Al2InNAs2 in No. 8 (at a pressure of 4 GPa) was studied in DFT (LDA), where its average volume per atom equals 18 A^3/atom.

Nb2HfCN2 in No. 71 was studied in optB88-vdW, where its average volume per atom equals 11 A^3/atom.

Within DFT (PBEsol), Cs6OTe2 in Fm-3m is found to have a formation energy per atom of -1.1 eV per atom.

Bi2ScLi3 in No. 164 was studied in DFT (PBEsol) (remark: without LO-TO splitting), where its highest phonon wavenumber at q = 0 (without LO–TO splitting) equals 390 1/cm.

Within rVV10, ordered YOI0.75Br0.25 in No. 8 is found to have a formation energy per atom of -3.0 eV per atom.

Within PET-OMAD-S (machine-learned potential), niobium digermanide in No. 70 is found to have a lowest zone-centre optic mode frequency (negative when imaginary) of 111.3 1/cm.

Within r2SCAN+D3(BJ)-ATM, Sr6S5Se in No. 12 is found to have an average volume per atom of 28 A^3/atom.

Within MACE-MPA-0 (machine-learned potential), ordered Mg0.5Zn0.5S0.25Se0.75 in No. 160 (at the lattice parameters of Cd2Zn2SSe3) (remark: without LO-TO splitting) is found to have a highest phonon wavenumber at q = 0 (without LO–TO splitting) of 331 1/cm.

L10 FePt in P4/mmm (+3% uniaxial strain along [100]) was studied in MEAM (force field) (remark: without LO-TO splitting), where its highest phonon wavenumber at q = 0 (without LO–TO splitting) equals 236 1/cm.

Ni3Ta4 in No. 191 was studied in BLYP, where its electronic DOS in a window of about ±0.2 eV centered on the Fermi energy equals 0.929 states/eV per atom.

WV2 in No. 139 was studied in rev-vdW-DF2, where its lowest zone-centre optic mode frequency (negative when imaginary) equals 204.9 1/cm.

Cd2AsI in No. 122 was studied in DFT (r2SCAN), where its average volume per atom equals 34 A^3/atom.

YZrAu2Ge2 in P3m1 was studied in hybrid DFT (HSE06), where its calculated electronic band gap equals 0.0 eV.

Sb2AsBi9 in No. 1 was studied in rev-vdW-DF2, where its average volume per atom equals 34 A^3/atom.

ordered Na0.5Li0.5CaAs0.5P0.5 in No. 6 was studied in hybrid DFT (HSE06), where its cell length a equals 6.716 angstrom, its cell parameter along the b axis equals 4.769 angstrom, its c-axis length equals 9.444 angstrom, its crystal density equals 2.371 g/cm3, its ⟨dNN⟩ equals 2.820 angstrom and its angle between the a and c axes of the conventional cell equals 90.04 deg.

Within hybrid DFT (HSE06), RuY2Si2 in No. 127 is found to have a calculated electronic band gap of 0.0 eV.

ordered In0.8Ga0.2As0.2Sb0.8 in No. 160 (at a pressure of 1.5 GPa) was studied in DFT (r2SCAN), where its relative change in volume ΔV/V0 equals -2.927 %.

ZrSn2S3Se3 in P3m1 was studied in rVV10, where its formation energy per atom equals -0.8 eV per atom.

AlIn2AsSb2 in No. 119 (+1.5% isotropic strain within the (001) plane) was studied in DFT (PBEsol), where its lowest zone-centre optic mode frequency (negative when imaginary) equals 44.19 1/cm, its orientation-averaged phonon thermal conductivity at 300 K equals 11.84 W/mK, its κph(300 K) perpendicular to the c axis equals 13.10 W/mK and its mean phonon thermal conductivity κph at 300 K, excluding phonon-isotope scattering equals 11.90 W/mK.

CdZn5S4Se2 in P3m1 was studied in hybrid DFT (HSE06), where its calculated minimum direct energy gap equals 2.460 eV, its hole effective mass (harmonic mean over directions) equals 0.415 m_e, its G_VRH equals 28.69 GPa, its Young's modulus (Voigt–Reuss–Hill average) equals 75.30 GPa, its stiffness matrix element C11 equals 106.6 GPa and its stiffness matrix element C12 equals 50.26 GPa.

Within DFT (r2SCAN), GaCo4Y in No. 216 is found to have a total magnetic moment per atom of 1.1 Bohr magnetons per atom. Experiment gives GaCo4Y (alloy, P6/mmm) a saturation moment per atom of 0.7167 μB (4 K, magnetisation to 9 T).

Within DFT (r2SCAN), BeZn2Te3 in Cc is found to have an average volume per atom of 26 A^3/atom.

Within DFT (r2SCAN), SnSr3Se4 in No. 65 is found to have a transverse acoustic velocity vT in polycrystalline form of 2.435 km s⁻¹ and a Debye temperature from elastic constants of 258.2 K.

Pd3Mg2Sb in No. 164 (+2.4% isotropic strain within the (0001) plane) was studied in PET-MAD-S 1.6 (machine-learned potential), where its average volume per atom equals 17 A^3/atom.